Calculated properties

monoclinic HfVS₄ in No. 10 / r²SCAN+rVV10 (remark: doubtful: it includes the strain energy of another functional's geometry) / formation energy -1.4 eV/atom
rhombohedral BiSnSbTe₄ in No. 166, 2D slab, layer number N = 1 / rVV10 / formation energy -0.1 eV/atom
FeB-type TiSi in Pnma / BLYP / formation energy -0.6 eV/atom [experiment: formation enthalpy = -143 kJ/mol, or -0.741 eV/atom (mass spectrometry)]
ZrCl4 in P2/c / SevenNet-l3i5+D3(BJ) (machine-learned potential) / formation energy -1.9 eV/atom [experiment: formation enthalpy = -233 kcal/mol (298 K)]
trigonal SnTi₃S₈ in No. 164, 2D slab, layer number N = 1 / PET-OMAD-S (machine-learned potential) (remark: doubtful: it includes the strain energy of another functional's geometry) / formation energy -1.1 eV/atom
tetragonal Co₂B in No. 140 / PBE (remark: doubtful: it includes the strain energy of another functional's geometry) / formation energy -0.2 eV/atom
tetragonal AgCu₃Li₄S₄ in No. 121 / PBEsol / formation energy -0.7 eV/atom
rhombohedral ordered Ga₀.₅Al₁.₅O₃ in No. 146 / vdW-DF-cx / formation energy -2.9 eV/atom
orthorhombic NaRb₆Cs₅O₁₂ in No. 25 / r²SCAN / formation energy -1.1 eV/atom
monoclinic TaLaBa₂O₆ in No. 12 / PBEsol / formation energy -3.2 eV/atom
tetragonal CdHgScNa in No. 99 / LDA (remark: doubtful: it includes the strain energy of another functional's geometry) / formation energy -0.3 eV/atom
Sr2HfRuO6 in I4/m / r²SCAN (remark: doubtful: it includes the strain energy of another functional's geometry) / formation energy -2.9 eV/atom
orthorhombic ordered Hf₀.₅Zr₀.₂₅Ti₀.₂₅O₂ in No. 47 / PBE (remark: doubtful: it includes the strain energy of another functional's geometry) / formation energy -3.3 eV/atom
cubic ordered Sc₀.₂₅Al₀.₇₅N in No. 221 / MACE-MPA-0 (machine-learned potential) / formation energy -1.3 eV/atom
rhombohedral HfGe₂N₄ in No. 160 / PBE (remark: doubtful: it includes the strain energy of another functional's geometry) / formation energy -0.5 eV/atom
orthorhombic Al₂InN₃ in No. 36 / PBEsol / formation energy -1.0 eV/atom